DFT results

formula  symmetry  system  method  remark  result  expt.
CsCl-type LaIn  -  -  WC  -  volume 29.8 Å³/atom  -
monoclinic CsRbLi₂Mg₂O₄  Cm  -  DFT-r2SCAN  -  density 3.911 g/cm³; mean distance to the nearest neighbour 2.177 Å; lattice constant a 10.90 Å; lattice constant b 3.441 Å; lattice constant c 8.671 Å; β of the conventional cell 115.8 °  -
Sr3BAsO3  P63/mmc  -  r²SCAN+D4  -  mean electronic relative permittivity 4.547; long-wavelength refractive index (mean over directions) 2.132; birefringence (extraordinary less ordinary index) -0.089  -
cubic ordered LaSe₀.₇₅S₀.₂₅  Pm3̄m  -  PET-OMAD-S (machine-learned potential)  -  lowest optical phonon at the zone centre (negative if imaginary) 50.49 cm⁻¹  -
LaIrPt  Imma  -  DFT (LDA)  -  density of states within about 0.2 eV of the Fermi level 0.645 states/eV per atom  -
tetragonal Nb-V-Rh compound Nb₂VRh  P4/mmm  +3% biaxial strain in the (001) plane  DFT-r2SCAN  -  volume 16.2 Å³/atom  -
trigonal Sc-La-Pt-Al compound ScLaPt₂Al₂  P3̄m1  at 12 GPa  MACE-MPA-0 (machine-learned potential)  without LO-TO splitting  top optical phonon 351 cm-1  -
tetragonal Ti-Ir-Rh compound Ti₃IrRh₂  P4/mmm  -  DFT-HSE06  -  density of states within about 0.2 eV of the Fermi level 0.488 states/eV per atom  -
Lu2Ge2O7  C2/m  -  DFT-HSE06  -  energy of formation -2.75 eV/atom  -
InGa3AsSb3  R3m  -  DFT (LDA)  doubtful: it includes the strain energy of another functional's geometry  energy of formation -0.10 eV/atom  -
monoclinic lithium tantalum niobium oxide (LiTaNb₂O₈)  Cm  -  optB86b-vdW  doubtful  mean electron mass 2.60 m_e  -
orthorhombic Ti-Ta-W compound TiTaW₄  Cmmm  -  PET-OMAD-S (machine-learned potential)  -  lowest optical phonon at the zone centre (negative if imaginary) 135.8 cm⁻¹  -
tetragonal dimanganese arsenide (Mn₂As)  P4/nmm  +1% uniaxial strain along [100]  DFT-PBEsol  -  net moment 1.62 μB/atom  -
tetragonal BeGeN₂  I4̄2d  +0.8% biaxial strain in the (100) plane  DSH  -  computed band gap 4.93 eV  unstrained BeGeN2 (Pmc21): band gap = 4.9 eV (powder, diffuse reflectance)
trigonal V₂SSe₂Te  P3m1  -  DFT (LDA)  doubtful  volume 19.0 Å³/atom  -
tetragonal magnesium copper gallium selenide (Mg₂CuGaSe₄)  I4̄2m  +2.4% uniaxial strain along [110], other dimensions held  DFT-HSE06  -  computed band gap 2.12 eV  -
YAlO3  Pnma  -  MACE-MPA-0+D3(BJ) (machine-learned potential)  -  volume 10.3 Å³/atom  YAlO3 (P63/mmc): volume = 12.34 Å³/atom (diffraction)
CdZn4SSe4  R3m  -  r²SCAN+rVV10  -  energy of formation -0.82 eV/atom  -
tetragonal beryllium sulphide (BeS)  P4₂/mnm  -  DFT-r2SCAN  -  volume 15.1 Å³/atom  -
AgCuGa2Te3S  Cm  -  DFT-HSE06  -  volume 26.7 Å³/atom  -
tetragonal Ba-Cu-Sn compound BaCuSn  P4/nmm  -  DFT-HSE06  -  volume 29.3 Å³/atom  -
tetragonal Ta-Nb-Co-Al compound TaNbCo₄Al₆  I4/mmm  -1% biaxial strain in the (100) plane  DFT-PBEsol  -  volume 12.8 Å³/atom  -
ZnV2Te4  C2/m  -  PBEsol+DMFT  -  largest lasting moment of a d shell in the paramagnet 2.317 μB; largest instantaneous moment of a d shell 2.744 μB  -
tetragonal Co-Pt-Ni compound CoPt₂Ni₂  I4mm  -  DFT (LDA)  -  computed band gap 0.00 eV  -